DFT results

Compound & Symmetry & System & Functional & Remark & Result & observed \\
\hline
Mg2Cd3TeS4 & I-4m2 & - & HSE06 & - & calculated band gap 1.77 eV & - \\
K2BaO2 & P-3m1 & (0001) facet & r²SCAN+rVV10 & - & semilocal ionisation energy 1.46 eV; semilocal electron affinity -1.30 eV & - \\
KRh3O6 & Cmcm & (001) facet, slab: large & RPBE & relaxed again to a volume 8% larger than its try's & adsorption energy of O by RPBE 3.26 eV; adsorption energy of OOH by RPBE 3.88 eV; adsorption energy of O less that of OOH by RPBE -0.62 eV & - \\
Lu2Be2SiO7 & P-42_1m & - & DD-r²SCANH with spin-orbit coupling & - & calculated band gap 8.29 eV & - \\
ZrS & P4/nmm & - & r²SCAN & - & volume 18.0 Å³/atom & volume 19.88 Å³/atom (diffraction) \\
Ca5Au2Pb4 & Pbam & (011) surface & r²SCAN & - & surface energy 0.72 J/m2 & - \\
Lu4InTe3 & P2/c & - & PBEsol & - & formation energy -0.96 eV/atom & - \\
MnCo4Al5 & P4/mmm & - & r²SCAN & - & bulk modulus 150 GPa & - \\
NaSiBO4 & Cc & - & HSE06 & - & calculated band gap 7.15 eV & - \\
Ba3GaN3 & P6_3/m & - & HSE06 & - & calculated band gap 1.18 eV & - \\
Ta2Si3As & P3_112 & - & r²SCAN & - & magnetic moment 0.00 μB/atom & - \\
Sr2Bi2O5 & Pnma & - & r²SCAN & - & shear modulus 28 GPa; Young's modulus 72 GPa & - \\
zinc metagermanate & C2/c & - & HSE06 & - & volume 12.2 Å³/atom & - \\
FeSbSe & P2_1/c & - & optB88-vdW & - & formation energy -0.27 eV/atom & - \\
Sc2W3O12 & Pbcn & - & r²SCAN+rVV10 & - & volume 17.9 Å³/atom & volume 18.15 Å³/atom (350 K, diffraction) \\
PbCd7Cl12F6 & P312 & - & HSE06+D3 & - & calculated band gap 3.14 eV & - \\